In experiments on AgCl (Fm-3m), the electron mass is 0.431 m_e (polaron mass, cyclotron resonance). WC+SOC predicts that NaCl-type silver chloride has a mean electron mass of 0.25 m_e. MACE-MPA-0 (machine-learned potential) gives AgAs2NiSr (#119) (under biaxial strain of +2% in the (001) plane) a lowest optical phonon at the zone centre (negative if imaginary) of -48.55 cm⁻¹. CHGNet 0.3.0+D3(BJ) (machine-learned potential) predicts that Al2AsGaP2 (#44) ([001], [100] shear strain component = +4.5%) (remark: without LO-TO splitting) has a top optical phonon of 351 cm-1. MACE-MPA-0 (machine-learned potential) predicts that CoRu (#166) has an energy of formation of 0.2 eV/atom. AM05 predicts that NbTa (#221) has a density of states within about 0.2 eV of the Fermi level of 1.401 states/eV per atom and a mean Fermi velocity of 5.720 10⁵ m/s. DFT-r2SCAN predicts that Hg2Zn2S3Se (P3m1) has a shear modulus (Hill average) of 21.40 GPa, a Young's modulus (Hill average) of 57.59 GPa, an elastic constant C11 of 85.79 GPa, an elastic constant C12 of 46.67 GPa and an elastic constant C13 of 44.29 GPa. vdW-DF-cx predicts that Cd5SSe7Zn3 (#160) has a theoretical smallest direct gap of 0.644 eV. LDA+SOC gives Ba4Bi2NP (#38) (remark: doubtful) a density of states within about 0.2 eV of the Fermi level of 0.482 states/eV per atom. HSEsol gives NbO4Ru (#65) a largest spin moment on one atom of 0.725 μB. optB88-vdW gives HfSiTa (#46) (remark: doubtful: it includes the strain energy of another functional's geometry) an energy of formation of -0.6 eV/atom. PET-OMAD-S (machine-learned potential) predicts that hexagonal tungsten disilicide has an energy relative to the MoSi2 type structure of 58.06 meV/atom. PBE+U gives FeInMo2O8 (#1) a volume of 12 Å³/atom. DFT-PBEsol predicts that NbPbS2 (#194) (remark: doubtful) has a density of states within about 0.2 eV of the Fermi level of 0.345 states/eV per atom. DFT-PBE gives Fe3GaSc2 (#194) an energy of formation of -0.4 eV/atom. DFT-PBEsol gives TiFePb (P-62m) (at 2 GPa) a volume of 17 Å³/atom. DFT-r2SCAN predicts that MgO4Y2 (#139) (at 4 GPa) has a lattice constant a of 3.729 Å, a lattice constant c of 11.70 Å, a density of 5.429 g/cm³, a mean distance to the nearest neighbour of 2.016 Å, a shortest distance from O to its first shell of neighbours of 1.865 Å and a longest distance from O to its first shell of neighbours of 2.148 Å. DFT (LDA) predicts that InNaO (P4/mmm) (+2.4% biaxial strain in the (001) plane) has a density of states within about 0.2 eV of the Fermi level of 0.216 states/eV per atom, a mean Fermi velocity of 5.509 10⁵ m/s, an energy relative to the unstrained cell of 5.988 meV/atom and a mean in-plane stress, positive in tension of 2.350 GPa. DFT-r2SCAN gives O2Sc2Se (#139) a hole mass (harmonic mean over directions) of 0.494 m_e. LDA (VWN) predicts that F3Li2Na (#10) has a theoretical band gap of 7.3 eV. DFT-PBE gives In2Sr (#194) (-2% [1-100] uniaxial strain) a density of states within about 0.2 eV of the Fermi level of 0.167 states/eV per atom, an energy relative to the unstrained cell of 2.382 meV/atom and a uniaxial stress, positive in tension of -1.238 GPa. PET-MAD-S 1.6 (machine-learned potential) predicts that Sc3In2N5 (R-3m) (+3% biaxial strain in the (0001) plane, other dimensions held) has an energy relative to the unstrained cell of 30.11 meV/atom and a mean in-plane stress, positive in tension of 12.82 GPa. DFT-PBEsol predicts that N5Nb3V2 (#38) ((100) biaxial strain, ε_∥ = +2%, ε_⊥ = 0) has a mean distance to the nearest neighbour of 2.159 Å, a shortest distance from Nb to its first shell of neighbours of 2.198 Å and a longest distance from Nb to its first shell of neighbours of 2.210 Å. mBJ predicts that Fe3GaO6 (#146) (under biaxial strain of -1% in the (0001) plane) has a net moment of 0.5 μB/atom. CHGNet 0.3.0 (machine-learned potential) predicts that Ge4HfSi4Ti2Zr (#5) (+2.4% [100] uniaxial strain, lateral dimensions fixed) has an energy relative to the unstrained cell of 4.246 meV/atom and a uniaxial stress, positive in tension of 3.232 GPa. MACE-MPA-0 (machine-learned potential) predicts that MoRu (#187) (-1% [11-20] uniaxial strain) has a volume of 15 Å³/atom. DFT-PBE predicts that AlIn5P6 (#156) has a lowest optical phonon at the zone centre (negative if imaginary) of 37.30 cm⁻¹. PET-OMat-S (machine-learned potential) gives Li2InPb (Fm-3m) a longitudinal speed of sound in a polycrystal of 2.708 km/s, a transverse speed of sound in a polycrystal of 1.491 km/s and an elastic Debye temperature of 179.3 K. DFT (LDA) gives HfO8Si3 (#160) a volume of 19 Å³/atom. DFT-PBEsol gives Pb4Pd (#68) (+1% [010] uniaxial strain, lateral dimensions fixed) a mean distance to the nearest neighbour of 2.869 Å, a shortest distance from Pd to its first shell of neighbours of 2.869 Å and a longest distance from Pd to its first shell of neighbours of 2.907 Å. Measurements on unstrained ClCsO4 (F-43m) find a volume of 21.01 Å³/atom (diffraction). DFT-r2SCAN gives cubic ClCsO4 (+0.5% [110] uniaxial strain) a volume of 20 Å³/atom. MACE-MPA-0+D3(BJ) (machine-learned potential) gives In2LaO6P (#164) an elastic constant C44 of 50.12 GPa, a Poisson's ratio (Hill average) of 0.358, a longitudinal speed of sound in a polycrystal of 5.539 km/s, a transverse speed of sound in a polycrystal of 2.603 km/s and an elastic Debye temperature of 358.8 K. DFT-PBE gives MgO2Zn (#123) (under biaxial strain of +2% in the (001) plane) a static permittivity of 23.